DFT results

Task: estimate the r2SCAN result for C3Si2Ti (P63mc, #186).
Answer: lattice parameter along the a axis 3.145 Å, unit-cell edge length c 15.75 Å, ρ 3.450 g cm⁻³ and average nearest-neighbor distance 1.913 Å

Task: estimate the PBEsol result for ScPt2Pb (Fm-3m) (remark: without LO-TO splitting).
Answer: ω_max(Γ) 176 1/cm

Q: What does PBEsol give for TaNSe (C2/m)?
A: The cell volume per atom is 19.3 Å³/atom.

Q: What does MACE-MPA-0+D3(BJ) (machine-learned potential) give for GaInO3 (Cmc21, #36) (+0.75% [100] uniaxial strain)?
A: The energy relative to the unstrained structure is 0.391 meV per atom and the uniaxial normal stress (compression negative) is 1.304 GPa.

Task: estimate the r2SCAN result for BiInSe2 (R3m, #160).
Answer: lowest zone-center optical phonon frequency (negative if imaginary) 46.57 1/cm

Task: estimate the PET-MAD-S 1.6 (machine-learned potential) result for BaBiFSr (P4/nmm, #129).
Answer: cell volume per atom 32.8 Å³/atom

Task: estimate the LDA result for GaAl2As2Sb (I-4m2) (remark: doubtful).
Answer: effective mass of electrons 0.08 m₀

Task: estimate the evGW0@PBEsol result for SnSr4Te5 (I4/mmm, #139) (+1.5% [001] uniaxial strain).
Answer: calculated VBM–CBM gap 1.27 eV

Task: estimate the PBEsol result for Al3B3As4Sb2 (P3m1) (-1.5% biaxial strain in the (0001) plane).
Answer: lowest zone-center optical phonon frequency (negative if imaginary) 35.59 1/cm

Task: estimate the HSE03 result for EuInLaZn3 (P3m1, #156).
Answer: electronic DOS in a window of about ±0.2 eV centered on the Fermi energy 0.596 states/eV per atom, spin polarization around the Fermi energy -7.56 %, G_Hill 22.23 GPa, E_Hill 56.32 GPa, single-crystal elastic constant C11 89.39 GPa and single-crystal elastic constant C12 25.08 GPa

Q: What does r2SCAN+D3(BJ)-ATM+SOC give for AlMgPt6 (Fm-3m, #225)?
A: The electronic DOS in a window of about ±0.2 eV centered on the Fermi energy is 0.674 states/eV per atom.

Task: estimate the PET-OMat-S (machine-learned potential) result for GePdZr (P-6m2, #187).
Answer: cell volume per atom 17.5 Å³/atom

Q: What does HSE06 give for Y4As3Sb (Cmmm)?
A: The electronic DOS in a window of about ±0.2 eV centered on the Fermi energy is 0.068 states/eV per atom, the G_Hill is 51.81 GPa, the E_Hill is 126.6 GPa, the polycrystalline Poisson's ratio ν (Hill average) is 0.222, the isotropic aggregate VP is 5.067 km s⁻¹ and the polycrystalline shear wave velocity is 3.030 km s⁻¹.

Task: estimate the PBEsol result for AgIn2NiSb2 (F222, #22) (remark: doubtful: it relaxed to a cell whose proportions differ from the given one's by over 8%).
Answer: calculated VBM–CBM gap 0.00 eV

Task: estimate the r2SCAN result for AsGeK (P63mc, #186).
Answer: ρ 3.793 g cm⁻³, average nearest-neighbor distance 2.802 Å, lattice parameter along the a axis 3.892 Å, unit-cell edge length c 12.46 Å and average As-site bond length (3 nearest neighbors) 2.546 Å

Task: estimate the PET-OMat-S (machine-learned potential) result for F6MnW (R-3, #148) (remark: without LO-TO splitting).
Answer: ω_max(Γ) 585 1/cm

Task: estimate the r2SCAN result for CsCu3Se2 (P-3m1, #164) (remark: doubtful: two programs disagree under PBEsol).
Answer: effective mass of electrons 0.41 m₀

Task: estimate the r2SCAN result for FeAl (iron monoaluminide) (Imma, #74) (4 GPa) (remark: doubtful: the cells may differ in a second way, such as a distortion that only some of them made, so their differences needn't come from the stated change).
Answer: cell volume per atom 12.5 Å³/atom
When FeAl (Pm-3m) at ambient pressure is measured, the volume is 12.32 Å³/atom (diffraction).

Q: What does SevenNet-0 (machine-learned potential) give for PRuSr (P4/nmm, #129) (-0.8% isotropic strain within the (001) plane)?
A: The energy relative to the unstrained structure is 1.787 meV per atom and the mean in-plane stress (negative in compression) is -1.431 GPa.

Q: What does HSE06 give for beta-tungsten (-0.5% [110] uniaxial strain)?
A: The calculated VBM–CBM gap is 0.00 eV.
As measured, unstrained W (β, Pm-3n) has a band gap of 0 eV (a metal, no gap).

Q: What does vdW-DF2 give for Al2Mg2SeTe4 (P-3m1, #164) (-0.5% [1-100] uniaxial strain)?
A: The calculated VBM–CBM gap is 0.55 eV.

Task: estimate the PET-OMat-S (machine-learned potential) result for Cl6CsV (C2/m, #12).
Answer: cell volume per atom 34.0 Å³/atom

Task: estimate the WC result for Cd3Hg2STe4 (Imm2) (remark: doubtful: it includes the strain energy of another functional's geometry).
Answer: formation energy from the elements -0.29 eV per atom

Q: What does HSE06 give for ZnCd5S4Te2 (P1)?
A: The calculated VBM–CBM gap is 1.40 eV.